Calculated properties

[GGA-PBEsol] monoclinic InAlO3 (Cm, #8), -1% biaxial strain in the (001) plane: largest O–ligand distance in the first coordination shell = 2.161 angstrom, lattice strain perpendicular to the (001) planes = 0.510 %
[GGA-PBE] InGaO3 (R32), -1% biaxial strain in the (11-20) plane: energy difference ΔE with respect to the unstrained lattice = 2.162 meV/atom, mean in-plane stress (negative in compression) = -2.756 GPa
[PET-OMat-S (machine-learned potential)] orthorhombic Re3Mn3Pt2 (Amm2, #38): E_form = -0.15 eV atom⁻¹
[PET-OMAD-S+D3(BJ) (machine-learned potential)] monoclinic ordered Hf0.75Zr0.25S1.25Se0.75 (Pm, #6): bulk modulus K = 46 GPa
[MACE-MPA-0+D3(BJ) (machine-learned potential)] YSc2N3 (P-3m1), -1.6% biaxial strain in the (0001) plane: volume = 12.0 Å^3/atom
[AM05] rhombohedral ordered Zn0.5Cd0.5Ga0.5Al1.5O4 (R3m, #160) (remark: doubtful: it includes the strain energy of another functional's geometry): E_form = -2.32 eV atom⁻¹
[r²SCAN] cubic Al3RhN (Pm-3m, #221): computed energy band gap = 0.00 eV
[GFN1-xTB (tight binding)] monoclinic Ge3Si8C (Cm, #8), -3% uniaxial strain along [100]: energy difference ΔE with respect to the unstrained lattice = 3.276 meV/atom, longitudinal stress in uniaxial tension (+) or compression (−) = -1.565 GPa
[GGA-PBEsol] orthorhombic Fe2PtNi (Cmmm, #65), -2% uniaxial strain along [001]: computed energy band gap = 0.00 eV
[DFT-LDA] cubic Mn3AlC (Pm-3m, #221), no spin: density of electronic states g(E) within roughly 0.4 eV on either side of the Fermi level = 1.564 states/eV per atom
[PET-MAD-S 1.6 (machine-learned potential)] monoclinic Nb2O2F3 (C2/c, #15), +1% biaxial strain in the (001) plane: volume = 13.0 Å^3/atom [lab value: unstrained Nb2O2F3 (C2/c): volume 12.79 Å³/atom (296 K, diffraction)]
[MACE-MPA-0 (machine-learned potential)] monoclinic IrPt3Si4 (Pm, #6), -0.75% biaxial strain in the (001) plane: energy difference ΔE with respect to the unstrained lattice = 1.597 meV/atom, mean in-plane stress (negative in compression) = -2.289 GPa